compound	symmetry	system	theory	remark	result	measured
Co1 Ir2 Nb1	Ama2	-	PET-OMat-S (machine-learned potential)	without LO-TO splitting	top zone-centre optical mode 227 cm^-1	-
As2 Ba2 Sr1	P$\bar{3}$m1	-	r2SCAN meta-GGA	-	effective mass of electrons 0.42 m_e	-
Ge2Si	I4/mmm	-	r2SCAN meta-GGA	-	ρ$_{calc}$ 4.982 g/cm3; average distance from each atom to its closest neighbor 2.660 angstrom; lattice parameter along the a axis 4.444 angstrom; lattice constant c 5.850 angstrom; average nearest-neighbor distance at the 10-coordinate Ge site 2.906 angstrom	-
Dy1 Ru2 Si2	I4/mmm	-	r2SCAN meta-GGA	-	formation energy -0.93 eV/atom	-
Pb3 Se9 Sr1 Ta2	P$\bar{3}$m1	-	DFT (PBEsol)	-	average volume per atom 30.6 Å³/atom	-
As6 Ba4 Bi1 Cu8 Sn1	I$\bar{4}$2m	-	GAM	-	mean density of states in a window of roughly ±0.4 eV centred on E$_F$ 0.357 states/eV per atom	-
Co1 Ga1 Sc2	P4/mmm	-	DFT (PBEsol)	-	polycrystalline longitudinal sound velocity 5.515 km/s; S-wave velocity of the polycrystalline material 3.003 km/s; Debye temperature from elastic constants 391.9 K	-
Ba1 In4 O8 Sr1	Pm	-	r2SCAN meta-GGA	-	lattice parameter along the a axis 6.351 angstrom; lattice parameter b 4.327 angstrom; lattice constant c 7.964 angstrom; ρ$_{calc}$ 6.283 g/cm3; average distance from each atom to its closest neighbor 2.227 angstrom; conventional-cell β 101.3 °	-
Cu1 Ge1 Sm1	P4/nmm	-	N12	not the ground state; doubtful: it includes the strain energy of another functional's geometry	formation energy -0.52 eV/atom	-
MgSb$_2$O$_6$ (magnesium antimonate)	P$\bar{4}$2$_1$m	-	r2SCAN meta-GGA	-	formation energy -1.88 eV/atom	MgSb2O6 (bystromite (tetragonal), P42/mnm): formation enthalpy -1743 kJ/mol (powder, 298.15 K, high-temperature oxide melt solution calorimetry)
Cd5 S2 Te4 Zn1	Cm	-1.5% biaxial strain parallel to (001)	HSE06 hybrid DFT	-	calculated E$_g$ 1.37 eV	-
Pt7 Rh2	Fmmm	-	HSE06 hybrid DFT	-	calculated E$_g$ 0.00 eV	-
Cr1 N4 Ti4	I4/m	-	DFT (PBEsol)	-	net spin moment 0.03 μB per atom	-
SrTlAlSe4	P4/nbm	-	MACE-MPA-0 (machine-learned potential)	without LO-TO splitting	top zone-centre optical mode 326 cm^-1	-
Co3 Fe2 Ni2 Pd1	Cmmm	-	HISS	-	net spin moment 1.76 μB per atom	-
Ag1 Fe1 Ir2	Fm$\bar{3}$m	-	PBEsol+DMFT	-	maximum long-time d-shell magnetic moment in the paramagnetic phase 2.698 μB; largest instantaneous d-shell magnetic moment 2.902 μB	-
Ag4 Al1 Au4	Cm	+2% biaxial strain parallel to (001)	mTASK	-	calculated E$_g$ 0.00 eV	-
Li1 Lu1 Ni1 Pb1	F$\bar{4}$3m	+1.5% biaxial strain parallel to (001)	r2SCAN meta-GGA	-	average volume per atom 17.6 Å³/atom	-
C2 Cu1 N2 Se2	C2/m	at a pressure of 0.5 GPa	r²SCAN+D3(BJ)	-	lattice parameter along the a axis 11.97 angstrom; lattice parameter b 3.519 angstrom; lattice constant c 5.775 angstrom; ρ$_{calc}$ 3.752 g/cm3; average distance from each atom to its closest neighbor 1.535 angstrom	-
Hf1 Mg1 O4 Zn1	Cm	-	r2SCAN meta-GGA	-	median optical transition energy 9.813 eV	-
Cr1 Si6 V2	C222	+3% biaxial strain parallel to (100)	r2SCAN meta-GGA	-	mean density of states in a window of roughly ±0.2 eV centred on E$_F$ 0.597 states/eV per atom; direction-averaged in-plane stress σ$_{ip}$ (positive for tension) 12.81 GPa	-
Co1 Pb2	Fddd	same cell size and shape as CoIn$_2$	r2SCAN meta-GGA	-	calculated E$_g$ 0.00 eV	-
As1 Ga2 In4 N5	P3m1	-	r²SCAN+rVV10	-	mean density of states in a window of roughly ±0.4 eV centred on E$_F$ 0.154 states/eV per atom	-
C1 Ga1 Sc2 Y1	P4/mmm	same cell size and shape as YSc$_2$AlC	DFT (PBEsol)	-	mean density of states in a window of roughly ±0.2 eV centred on E$_F$ 0.263 states/eV per atom; G$_{Hill}$ 76.18 GPa; VRH-averaged elastic modulus E 178.5 GPa; C$_{11}$ 202.9 GPa; C$_{12}$ 45.67 GPa; C$_{13}$ 26.54 GPa	-
As3 Be4 K1	P4/mmm	-	BEEF-vdW	-	C$_{13}$ 19.80 GPa; C$_{33}$ 71.81 GPa; C$_{44}$ 21.54 GPa; Poisson's ratio (Voigt–Reuss–Hill average) 0.241; polycrystalline longitudinal sound velocity 4.970 km/s; S-wave velocity of the polycrystalline material 2.904 km/s	-
TiMoRu2	P4/mmm	-	DFT (PBEsol)	-	calculated E$_g$ 0.00 eV	-
Al7 P1 Sb6	I$\bar{4}$m2	-	MS0	-	calculated direct gap E$_g$,dir 1.334 eV	-
Au1 In5 S4 Se4	P$\bar{4}$2m	-	HSE06 hybrid DFT	-	calculated direct gap E$_g$,dir 1.242 eV	-
F6 Mn2 Pb1	P$\bar{3}$1m	-	mBJ	-	net spin moment 1.11 μB per atom	-
LiBiO3	R3c	on the lattice of LiNbO3	DFT (PBEsol)	-	minimum optical phonon frequency ω$_{min}$ at the Γ point (imaginary modes negative) 159.2 cm^-1	-
Sc1 Te4 Y1	C2/m	-	PET-OMAD-S (machine-learned potential)	-	average volume per atom 27.6 Å³/atom	-
C	Fd-3m	-	mBEEF	-	average volume per atom 5.6 Å³/atom	volume 5.67 Å³/atom (diffraction)